Computed values

* Ba2TiSnO6 (Amm2), neutral Sn interstitial, 30-atom cell: r2SCAN calculated largest spacing between adjacent energy levels near the Fermi level 1.512 eV, calculated energy gap between occupied and unoccupied states 1.512 eV
* In₅GaP₄As₂ (P4̄m2, tetragonal), V_In⁰ (next to 4 As), 24-atom cell: HSE06 calculated largest spacing between adjacent energy levels near the Fermi level 0.837 eV, calculated energy gap between occupied and unoccupied states 0.000 eV
* orthorhombic zinc germanium nitride (Pna2₁, orthorhombic), W_Ge, 1 in 8: HSE06 calculated largest spacing between adjacent energy levels near the Fermi level 2.340 eV, calculated energy gap between occupied and unoccupied states 0.391 eV, net spin magnetization integrated over the cell 2 Bohr magnetons, max. atomic spin moment m_s 0.959 Bohr magnetons; vs expt.: undoped ZnGeN2 (orthorhombic, Pna21): band gap = 3.3 eV (direct)
* Cs₂BeO₂ (C2/m, monoclinic): DD-r2SCANH calculated largest spacing between adjacent energy levels near the Fermi level 5.278 eV, calculated energy gap between occupied and unoccupied states 5.278 eV
* cadmium iodide, 2D sheet: LDA calculated largest spacing between adjacent energy levels near the Fermi level 2.397 eV, calculated energy gap between occupied and unoccupied states 2.397 eV
* digallium pentatelluride (I4/m, tetragonal), Ti_Te (4-fold site), 1 in 40: HSE06 calculated largest spacing between adjacent energy levels near the Fermi level 1.710 eV, calculated energy gap between occupied and unoccupied states 1.710 eV, net spin magnetization integrated over the cell 2 Bohr magnetons, max. atomic spin moment m_s 1.774 Bohr magnetons; vs expt.: Ga2Te5 (I4/m): smallest direct gap = 1.36 eV (film, optical absorption corrected for scattering)
* KNa₄CuO₂Se (P4/mmm, tetragonal): PBEsol calculated largest spacing between adjacent energy levels near the Fermi level 1.469 eV, calculated energy gap between occupied and unoccupied states 1.469 eV
* SnGe₂STe₂ (P3m1, trigonal), V_Sn⁰, 24-atom cell: LDA calculated largest spacing between adjacent energy levels near the Fermi level 0.735 eV, calculated energy gap between occupied and unoccupied states 0.000 eV
* Sc₂Ga₃AlN₆ (C2/m, monoclinic), C_N (next to 2 Al, 1 Ga and 3 Sc), 1 in 18: HSE06 calculated largest spacing between adjacent energy levels near the Fermi level 2.336 eV, calculated energy gap between occupied and unoccupied states 0.000 eV
* InGaAlN₃ (Cc, monoclinic), Hg_In, 1 in 6: HSE06 calculated largest spacing between adjacent energy levels near the Fermi level 1.551 eV, net spin magnetization integrated over the cell 1 Bohr magnetons, max. atomic spin moment m_s 0.532 Bohr magnetons
* delafossite copper gallium oxide: DSH calculated largest spacing between adjacent energy levels near the Fermi level 3.057 eV, calculated energy gap between occupied and unoccupied states 3.057 eV; vs expt.: band gap = 2.55 eV (powder, optical absorption)
* ordered Cd₀.₈₇₅Zn₀.₁₂₅S₀.₆₂₅Se₀.₃₇₅ (P3m1, trigonal), I_Se (site 1 of 3), 1 in 9: TASK (remark: doubtful) calculated largest spacing between adjacent energy levels near the Fermi level 1.900 eV
* CaIn₂TiO₆ (R3, rhombohedral), V_O⁰ (3-fold site), 40-atom cell: DD-PBE0 calculated largest spacing between adjacent energy levels near the Fermi level 3.238 eV, calculated energy gap between occupied and unoccupied states 3.238 eV
* TlGeF₂Br (P1̄, triclinic), V_Tl⁰, 30-atom cell: r2SCAN calculated largest spacing between adjacent energy levels near the Fermi level 2.265 eV, calculated energy gap between occupied and unoccupied states 0.933 eV
* wurtz-stannite Cu₂MnSiS₄: HSE06 calculated largest spacing between adjacent energy levels near the Fermi level 2.515 eV, calculated energy gap between occupied and unoccupied states 2.515 eV, max. atomic spin moment m_s 4.469 Bohr magnetons; vs expt.: ordered moment = 4.1 μB (for Mn, give or take 0.1, at 2 K, by neutron diffraction, on a powder)
* HfS2, Te substituting for S in a sheet, 1 in 24: HSE06 calculated largest spacing between adjacent energy levels near the Fermi level 1.906 eV, calculated energy gap between occupied and unoccupied states 1.906 eV
* ZnO2 (Pa-3), W substituting for Zn, 1 in 8: r2SCAN calculated largest spacing between adjacent energy levels near the Fermi level 1.418 eV, calculated energy gap between occupied and unoccupied states 1.418 eV; vs expt.: ZnO2 (Pa-3): band gap = 4.6 eV (nanostructure, optical absorption)
* BaCaTe4 (P4/nbm), Na substituting for Ca, 1 in 8: r2SCAN+rVV10 calculated largest spacing between adjacent energy levels near the Fermi level 0.491 eV, calculated energy gap between occupied and unoccupied states 0.000 eV
* ordered AgInSe₀.₅Te₁.₅ (C2, monoclinic): HSE06 calculated largest spacing between adjacent energy levels near the Fermi level 0.980 eV, calculated energy gap between occupied and unoccupied states 0.980 eV
* wurtz-stannite Ag₂CdGeS₄, Pb_Ge, 1 in 4: optB88-vdW (remark: doubtful) calculated largest spacing between adjacent energy levels near the Fermi level 0.364 eV; vs expt.: undoped Ag2CdGeS4 (Pna21): band gap = 2.32 eV (UV/vis/NIR diffuse reflectance)
* Cs₃PoSe (P6̄, hexagonal), As_Po (site 2 of 2), 1 in 6: PBE0 (remark: doubtful) calculated largest spacing between adjacent energy levels near the Fermi level 1.914 eV
* K2PbZrSe4 (P2/m), P substituting for Se (6-fold site), 1 in 16: HSE06 calculated largest spacing between adjacent energy levels near the Fermi level 1.028 eV, calculated energy gap between occupied and unoccupied states 0.000 eV
* In₂Sn₃S₇ (P2₁/m, monoclinic): HSE06 calculated largest spacing between adjacent energy levels near the Fermi level 1.020 eV, calculated energy gap between occupied and unoccupied states 1.020 eV
* Sr₂InSbO₆ (C2/m, monoclinic), F_O (3-fold site), 1 in 18: PBEsol calculated largest spacing between adjacent energy levels near the Fermi level 1.487 eV, calculated energy gap between occupied and unoccupied states 0.000 eV; vs expt.: undoped Sr2InSbO6 (P21/c): band gap = 4.2 eV (powder, diffuse reflectance)
* yttrium disilicate (P2₁/m, monoclinic), Se_Si (site 2 of 2), 1 in 8: HSE06 calculated largest spacing between adjacent energy levels near the Fermi level 6.512 eV, calculated energy gap between occupied and unoccupied states 6.512 eV
* Sn₂Si₅CGe₆ (P1, triclinic): HSE06 calculated largest spacing between adjacent energy levels near the Fermi level 0.215 eV, calculated energy gap between occupied and unoccupied states 0.215 eV
* CaZr₂TeO₈ (Cmmm, orthorhombic), P_O (next to 1 Ca, 1 O and 2 Zr), 6.25% P: HSE06 calculated largest spacing between adjacent energy levels near the Fermi level 1.456 eV, calculated energy gap between occupied and unoccupied states 1.456 eV, net spin magnetization integrated over the cell 1 Bohr magnetons, max. atomic spin moment m_s 0.592 Bohr magnetons
* InSb (P3m1), Re substituting for In, 1 in 18: HSE12 (remark: doubtful) calculated largest spacing between adjacent energy levels near the Fermi level 0.571 eV, net spin magnetization integrated over the cell 2 Bohr magnetons, max. atomic spin moment m_s 1.685 Bohr magnetons; vs expt.: undoped InSb (zincblende, F-43m): band gap = 0.17 eV (300 K)
* KNaPdSe₂ (Cmc2₁, orthorhombic), Fe_Pd, 1 in 6: HSE06 calculated largest spacing between adjacent energy levels near the Fermi level 1.546 eV, calculated energy gap between occupied and unoccupied states 1.546 eV, net spin magnetization integrated over the cell 4 Bohr magnetons, max. atomic spin moment m_s 3.536 Bohr magnetons
* MgSn₃Zn₄O₈ (Pm, monoclinic), F_O (site 8 of 8), 1 in 16: HSE06+D3(BJ) calculated largest spacing between adjacent energy levels near the Fermi level 1.402 eV, calculated energy gap between occupied and unoccupied states 0.070 eV, net spin magnetization integrated over the cell 1 Bohr magnetons, max. atomic spin moment m_s 0.082 Bohr magnetons
* MgV₂HfO₆ (R3, rhombohedral), Va_O⁰ (site 1 of 2), 40-atom cell: HSEsol (remark: doubtful) calculated largest spacing between adjacent energy levels near the Fermi level 0.927 eV
* Cs₂CaCd₂Te₄ (P1̄, triclinic), Sr_Cs, 1 in 8: HSE06 calculated largest spacing between adjacent energy levels near the Fermi level 2.054 eV, calculated energy gap between occupied and unoccupied states 0.000 eV